Calculated properties

We ran PBEsol on MoReGaC (space group P-3m1) and found that its lowest Γ-point phonon frequency excluding acoustic modes (imaginary reported as negative) is -53.92 1/cm.
We ran PET-OMat-S (machine-learned potential) on CoPd5 (space group Cmmm) and found that its bulk modulus K is 155 GPa.
We ran r²SCAN on Sc3O (space group P6322) and found that its a is 5.649 Å, its c-axis length is 5.213 Å, its theoretical density is 3.477 g/cm3, its mean distance to the closest neighbouring atom is 2.251 Å, its shortest O nearest-neighbour distance is 2.251 Å and its longest O–X distance (X = first-shell neighbor) is 2.251 Å.
We ran HSE06 on Na2LiSbSe4 (space group I-4) and found that its calculated bandgap is 2.2 eV.
Measurements on CsSn2Br5 (I4/mcm) find a volume of 34.36 Å³/atom (diffraction). When CsSn2Br5 (space group I4/mcm) is calculated with r²SCAN, the average volume per atom is 36 Å³ per atom.
In experiments on unstrained Fe3Al (D03, Fm-3m), the ordered moment is 2.14 μB (for Fe, the other Fe site, not Fe1). We ran HSE06 on D03 Fe3Al (under uniaxial strain of -3.6% in the [111] direction) (remark: doubtful: the cells may be in different spin or electronic states, so their differences needn't come from the stated change) and found that its electronic density of states near the Fermi level (within about 0.2 eV) is 0.375 states/eV per atom, its spin polarization P close to the Fermi level is -35.23 %, its maximum spin magnetic moment on a single atom is 2.962 μ_B, its E_strained − E_unstrained is -3.277 meV per atom and its tension-positive uniaxial stress is -4.497 GPa.
When Co2Rh2NiAg (space group Amm2) is calculated with PBEsol, the electronic density of states near the Fermi level (within about 0.2 eV) is 1.334 states/eV per atom, the spin polarization P close to the Fermi level is -33.93 % and the maximum spin magnetic moment on a single atom is 1.824 μ_B.
When Cu4ZnCdSn2S8 (space group C2) is calculated with HSEsol, the calculated smallest direct gap is 1.282 eV.
Experiment gives unstrained NiPt (disordered, Fm-3m) a saturation moment per atom of 0.25 μB (disordered, vibrating sample magnetometer). When CuAu-type NiPt (under biaxial strain of +1.2% in the (100) plane) is calculated with WC, the net spin moment is 0.5 μ_B/atom.
When beta-KrF2 (pressurized to 2 GPa) is calculated with r2SCAN+D3(BJ), the average volume per atom is 18 Å³ per atom.
When ordered Mo3Sn0.5Ge0.5 (space group P4/mmm) is calculated with LDA (remark: doubtful: it includes the strain energy of another functional's geometry), the E_f is 0.2 eV/atom.
When In6PAs5 (space group C222) is calculated with SOGGA11 (remark: without LO-TO splitting), the highest optical phonon frequency at Γ is 296 1/cm.
We ran vdW-DF-C09 on C18H14N2S4 (space group P2_1/c) and found that its hole eff. mass (directional harmonic avg.) is 4.687 m0.
When CaCu3O4 (space group Cmmm) (-1.5% uniaxial strain along [010]) is calculated with r²SCAN, the maximum spin magnetic moment on a single atom is 0.571 μ_B, the E_strained − E_unstrained is 2.803 meV per atom and the tension-positive uniaxial stress is -4.987 GPa.
When Cu2HgAl2S5 (space group Cc) is calculated with PBEsol, the total energy with respect to the Cm configuration with 68% unlike-atom pairs is 27.49 meV per atom.
We ran PBEsol on LiBa4TaNb2O12 (space group I4/mmm) and found that its electron band mass is 0.83 m0.
When CsTl2TaSe4 (space group I-42m) is calculated with PBEsol, the E_f is -0.7 eV/atom.
When Ca2PdAu3Ga2 (space group P3m1) is calculated with MACE-MPA-0 (machine-learned potential), the isotropic shear modulus μ (Hill approximation) is 25.48 GPa, the E_Hill is 66.74 GPa, the c11 is 104.7 GPa, the c12 is 59.60 GPa, the c13 is 36.13 GPa and the c33 is 72.22 GPa.
When Tl2ZnF4 (space group I4/mmm) is calculated with PBEsol, the electron band mass is 0.45 m0.
Measurements on unstrained Si3N4 (amorphous) find a refractive index of 2.06 (at 436 nm). When cubic Si3N4 (under biaxial strain of -1.5% in the (111) plane) is calculated with DD-RSH-CAM, the energy at which optical absorption first reaches 10 per micrometre is 8.050 eV, the R(589 nm) is 12.52 %, the real part of the complex refractive index at 589 nm is 2.095, the 589 nm extinction coefficient is 0.000, the real part of the complex refractive index at 193 nm is 2.376 and the 193 nm extinction coefficient is 0.010.
When Ir3InB (space group R-3m) is calculated with MACE-MPA-0 (machine-learned potential), the lowest Γ-point phonon frequency excluding acoustic modes (imaginary reported as negative) is 55.42 1/cm.
When MgY2HfO6 (space group R3) is calculated with MS0 (remark: doubtful), the hole eff. mass (directional harmonic avg.) is 1.587 m0.
We ran PET-OMat-S (machine-learned potential) on Li7Cu (space group Pmmm) (remark: doubtful: it relaxed to a cell whose proportions differ from the given one's by over 8%) and found that its bulk modulus K is 17 GPa.
We ran SCAN0 on Mg2Cd3S3Te2 (space group R3m) and found that its calculated bandgap is 1.9 eV.